First-principles data

| Formula | Symmetry | System | Theory | Remark | Result | experimental value |
|---|---|---|---|---|---|---|
| Hf2SnS6 | C2/m | - | DFT-LDA | doubtful: it includes the strain energy of another functional's geometry | formation energy -1.26 eV/atom | - |
| ordered In0.75Ga0.25Te | #156 | Cd-on-In substitution (site 2 of 3), dopant: Cd, 16.7% | r2SCAN meta-GGA | doubtful | net spin moment of the cell 0.132 μB; largest spin moment on one atom 0.020 μB | - |
| TaMo2 | #69 | - | EAM (force field) | - | volume 16.3 Å³/atom | - |
| HfPdSi | #62 | - | DFT (PBEsol) | - | formation energy -1.03 eV/atom | - |
| ordered NiPS1.5Te1.5 | #8 | atomically thin sheet, 2 monolayers | rev-vdW-DF2 | - | density of states within about 0.2 eV of the Fermi level 0.412 states/eV per atom | - |
| fcc copper | - | - | MACE-MPA-0 (machine-learned potential) | - | bulk modulus 131 GPa | bulk modulus = 137.1 GPa (300 K, ultrasonic pulse-echo) |
| CoNiAl2 (100) surface | #139 | 10.1 Å slab | DFT (PBE) | - | work function 4.82 eV | - |
| Hf3ZrO8 | I-42m | neutral Li interstitial, 24-atom cell, from the pure elements | optB88-vdW | doubtful: it includes the strain energy of another functional's geometry | formation energy 2.10 eV | - |
| YScTa2O8 | P2 | neutral O vacancy (next to 1 Sc, 1 Ta and 1 Y), 24-atom cell, from the pure elements | DFT (PBE) | - | formation energy 6.73 eV | - |
| NbMoN2 | #156 | Ta-on-Nb substitution (site 2 of 2), substituted fraction x = 1/8 | DFT-LDA | doubtful: it includes the strain energy of another functional's geometry | substitution energy 0.05 eV | - |
| CdZnSSe | P3m1 | (11-20) surface, 8.2 Å film | DFT (PBE) | - | calculated band gap 1.90 eV | Cd0.5Zn0.5S0.5Se0.5 (wurtzite, P63mc): band gap = 2.43 eV (film, 300 K, optical transmission) |
| ordered W0.5Mo0.5S2 | #187 | Sb-on-W substitution, substituted fraction x = 1/4 | PW91 | - | calculated widest gap near the Fermi level 0.374 eV; calculated gap between filled and empty levels 0.000 eV | undoped W0.5Mo0.5S2 (alloy, P63/mmc): band gap = 1.4 eV (photoluminescence at ambient conditions) |